DFT results

LiNbO3-type lithium metatantalate, (0001) in-plane biaxial strain of +1.2% by GGA-PBEsol (remark: without LO-TO splitting) => top optical phonon 900 cm⁻¹
Ga5AlN6 (#8) by GFN1-xTB (tight binding) (remark: without LO-TO splitting) => top optical phonon 511 cm⁻¹
In6GaAlN8 (#6) by GFN1-xTB (tight binding) (remark: without LO-TO splitting) => top optical phonon 493 cm⁻¹
NiAs-type nickel monotelluride by PET-OMat-S (machine-learned potential) (remark: without LO-TO splitting) => top optical phonon 191 cm⁻¹
tetradymite-type Sb2SeTe2, (0001) in-plane biaxial strain of -1.6% by PBE+D3(BJ) (remark: without LO-TO splitting) => top optical phonon 186 cm⁻¹ [expt.: unstrained Sb2SeTe2 (rhombohedral tetradymite-type, R-3m): highest zone-centre phonon = 168 cm⁻¹ (300 K, polarised micro-Raman)]
Al2PSb (#156) by r²SCAN (remark: without LO-TO splitting) => top optical phonon 416 cm⁻¹
Nb4C3Si (P63/mmc) by PET-MAD-S 1.6 (machine-learned potential) (remark: without LO-TO splitting) => top optical phonon 574 cm⁻¹
NiAs-type manganese monoselenide by GGA-PBE (remark: without LO-TO splitting) => top optical phonon 195 cm⁻¹
LiNaIn2Se4 (#82) by MACE-MPA-0+D3(BJ) (machine-learned potential) (remark: without LO-TO splitting) => top optical phonon 336 cm⁻¹
Pt4NiAl5 (#156) by SevenNet-l3i5 (machine-learned potential) (remark: without LO-TO splitting) => top optical phonon 326 cm⁻¹
MgAl3 (#65), (001) in-plane biaxial strain of -1.5% by GGA-PBEsol (remark: without LO-TO splitting) => top optical phonon 344 cm⁻¹
InAlPCl (R3m) by vdW-DF-cx (remark: without LO-TO splitting) => top optical phonon 375 cm⁻¹
ScZnAlO4 (#160), (0001) in-plane biaxial strain of -2% by GGA-PBEsol (remark: without LO-TO splitting) => top optical phonon 689 cm⁻¹
KHfAsCl2 (#187) by PET-OMat-S (machine-learned potential) (remark: without LO-TO splitting) => top optical phonon 269 cm⁻¹
Sr2TiNbO6 (#123) by SevenNet-0 (machine-learned potential) (remark: without LO-TO splitting) => top optical phonon 582 cm⁻¹
Li2Ga5 (P4/mbm) by PET-OMAD-S (machine-learned potential) (remark: without LO-TO splitting) => top optical phonon 367 cm⁻¹